Simulation summary

| Formula | Space group | Case | Functional | Remark | Result | experiment |
|---|---|---|---|---|---|---|
| MgLa2ZrO6 | R-3 | +1.5% biaxial strain in the (0001) plane | DFT-r2SCAN | doubtful | electron effective mass 2.12 electron masses | - |
| cubic aluminum monoselenide | Fm3̄m | with the lattice vectors of InSe | DFT-HSE06 | - | density of states within about 0.2 eV of the Fermi level 0.493 states/eV per atom; mean Fermi velocity 7.865 10⁵ m/s | - |
| TiNb2Ru4Al | R-3m | - | DFT (LDA) | - | density of states within about 0.2 eV of the Fermi level 0.441 states/eV per atom | - |
| tetragonal Fe₂CuCo₂NiGa₂ | P4̄m2 | - | vdW-DF-cx | - | density of states within about 0.2 eV of the Fermi level 0.717 states/eV per atom; spin polarisation near the Fermi level -47.29 %; largest spin moment on one atom 2.568 μB | - |
| orthorhombic Cu₂CdSiTe₄ | Aem2 | - | PET-OMat-S+D3(BJ) (machine-learned potential) | - | volume 27.4 Å³ per atom | - |
| tetragonal Zr₂WSi₂ (zirconium tungsten silicide) | P4/mbm | - | LDA+SOC | - | formation energy -0.81 eV per atom | - |
| laitakarite (Bi₄Se₃) | - | [0001] axis strained uniaxially by -2.4% | r2SCAN+D3(BJ) | - | lattice constant a 4.294 Å; lattice constant c 39.81 Å; density 8.406 g/cm³; mean distance to the nearest neighbour 2.947 Å; shortest distance from Bi to its first shell of neighbours 2.886 Å; longest distance from Bi to its first shell of neighbours 3.079 Å | unstrained Bi4Se3 (R-3m): a = 4.27, c = 39.9 Å (single crystal) |
| orthorhombic Fe₂Co₂Pd₄As₃P | Fmm2 | - | optB88-vdW | - | density of states within about 0.4 eV of the Fermi level 0.836 states/eV per atom | - |
| monoclinic Fe-Zn-Ga compound Fe₄ZnGa | C2/m | ++− spin pattern | LDA (VWN) | - | theoretical band gap 0.00 eV | - |
| KBe4As3 | P4/mmm | - | DFT-r2SCAN | - | bulk modulus 50 GPa | - |
| tetragonal HfSi₅N₈ | I4̄ | +3% (001) biaxial strain | GFN1-xTB (tight binding) | - | volume 11.3 Å³ per atom | - |
| orthorhombic In₂Ga₃As₂Bi₃ | Imm2 | - | SOGGA | - | theoretical band gap 0.00 eV | - |
| orthorhombic K₂BaIrO₅ (potassium barium iridium oxide) | Immm | - | DFT-r2SCAN | - | formation energy -1.67 eV per atom | - |
| monoclinic C₆H₁₄Cl₄CoP₂ | P2₁/c | - | SevenNet-0+D3(BJ) (machine-learned potential) | - | shear modulus (Hill average) 6.46 GPa; Young's modulus (Hill average) 17.04 GPa; Poisson's ratio (Hill average) 0.318 | - |
| V2CrSi6 | C222 | - | PET-OMat-S (machine-learned potential) | without LO-TO splitting | highest zone-center phonon 445 cm⁻¹ | - |
| Mn3Pt4Cu | P4/mmm | - | DFT-HSE06 | not the ground state; doubtful: it relaxed to a cell whose proportions differ from the given one's by over 8% | density of states within about 0.2 eV of the Fermi level 0.209 states/eV per atom; spin polarisation near the Fermi level -11.57 %; largest spin moment on one atom 4.385 μB | - |
| tetragonal MgBi₂O₆ (magnesium bismuth oxide) | P4̄2₁m | - | DFT-HSE06 | - | theoretical band gap 0.00 eV | MgBi2O6 (P42/mnm): optical gap 1.8 eV (at an unstated temperature, on a degenerate n-type polycrystal) |
| Ag2Al2S3Te | C2 | +0.8% uniaxial strain along [001] | PBE0 | - | theoretical band gap 3.28 eV | - |
| rhombohedral HgIn₄P₄Se | R3m | with the lattice vectors of HgIn₄P₄S | DFT (LDA) | - | theoretical band gap 0.17 eV | - |
| rhombohedral Cd₂SSe | R3̄m | +3% shear, axes [11̄00] and [112̄0] | DFT-PBEsol | - | energy relative to the unstrained cell 1.742 meV/atom; shear stress 0.910 GPa | - |
| tetragonal lead iron tantalate | P4/mmm | -1.2% (110) biaxial strain | DFT-r2SCAN | not the ground state | density of states within about 0.2 eV of the Fermi level 0.102 states/eV per atom; spin polarisation near the Fermi level -59.58 %; largest spin moment on one atom 4.075 μB; energy relative to the unstrained cell 3.919 meV/atom; mean in-plane stress, positive in tension -3.859 GPa | unstrained Pb2FeTaO6 (alloy, R3m): ordered moment 3.08 μB (for Fe, 10 K, neutron powder diffraction) |
| Ca2NiN2 | C2/m | +0.5% uniaxial strain along [010] | DFT-r2SCAN | - | longest distance from Ni to its first shell of neighbours 1.898 Å | - |
| RbCr5S8 | C2/m | +1.5% biaxial strain in the (001) plane | PBEsol+DMFT | - | largest lasting moment of a d shell in the paramagnet 3.089 μB; largest instantaneous moment of a d shell 3.305 μB | - |
| orthorhombic Ti₄Ru₂Fe₄Ir₂Zn₃Ga | Fmm2 | P = 6 GPa | GAM | doubtful | density of states within about 0.4 eV of the Fermi level 0.891 states/eV per atom; spin polarisation near the Fermi level -60.73 %; largest spin moment on one atom 2.429 μB | - |